DFT results

[HSE06@PBE] Zn7MgS6Se2 (space group P3m1): theoretical smallest valence-to-conduction band gap at the same k-point = 2.640 eV
[PBEsol] AgSbS2 (silver antimony sulfide) (space group R3m): calculated density = 5.343 g/cm^3, mean nearest-neighbour distance = 2.529 Å, lattice parameter along the a axis = 3.871 Å, unit-cell parameter c = 21.10 Å, ⟨d_NN⟩ (Sb site, 6-fold coordination) = 2.767 Å; vs experimental value: AgSbS2 (miargyrite, C2/c): density 5.36 g/cm³
[HSE03] Mn2TeSe (space group P3m1), spins alternating (11-20) planes: theoretical band gap = 2.4 eV; vs experimental value: Mn2TeSe (alloy, P63mc): band gap 2.7 eV (film, UV-visible optical transmission)
[SevenNet-0 (machine-learned potential)] MoW2GeSi5 (space group Cm), under uniaxial strain of -3% in the [001] direction: strain-induced change in total energy = 5.904 meV per atom, applied uniaxial stress (σ > 0 for tension) = -4.542 GPa